GGA-PBEsol run on NiCuAl2 (P4/mmm, No. 123) finished: density of states within about 0.2 eV of the Fermi level = 0.223 states/eV per atom, mean Fermi velocity = 9.280 10⁵ m/s, shear modulus (Hill average) = 69.00 GPa, Young's modulus (Hill average) = 179.9 GPa, elastic constant C11 = 200.4 GPa, elastic constant C12 = 129.6 GPa
GLLB-SC run on PbCdSe2 (Pmn21, No. 31) finished: hole mass (harmonic mean over directions) = 0.218 m_e
r²SCAN run on RbK7Mn2O6 (C2/m, No. 12) finished: largest spin moment on one atom = 4.240 μB
PET-OMAD-S (machine-learned potential) run on TiV2Si6 (C222, No. 21) (remark: without LO-TO splitting) finished: top optical phonon = 415 cm⁻¹
r²SCAN run on SnGeSi2O8 (P3, No. 143), +0.8% biaxial strain in the (0001) plane finished: volume = 18.0 Å³ per atom
HSE run on CuInO2 (P63/mmc, No. 194) finished: calculated smallest direct gap = 2.888 eV
MEAM (force field) run on rock-salt TiN, -2.4% uniaxial strain along [111] finished: volume = 9.4 Å³ per atom [observed: unstrained TiN (Fm-3m): volume = 9.51 Å³/atom (diffraction)]
rev-vdW-DF2 run on Sc2Ge2Te5 (P-3m1, No. 164), -2.25% biaxial strain in the (0001) plane finished: volume = 27.7 Å³ per atom
GGA-PBEsol run on Mo2Re (Fmmm, No. 69), -2% biaxial strain in the (001) plane finished: volume = 14.7 Å³ per atom
CHGNet 0.3.0 (machine-learned potential) run on Th2SbN2 (I4/mmm), -2% biaxial strain in the (001) plane (remark: without LO-TO splitting) finished: top optical phonon = 442 cm⁻¹
PET-OMat-S (machine-learned potential) run on Sc4InN5 (Immm) finished: bulk modulus = 187 GPa
vdW-DF run on MoCrSi2 (P21, No. 4) finished: energy of formation = -0.09 eV per atom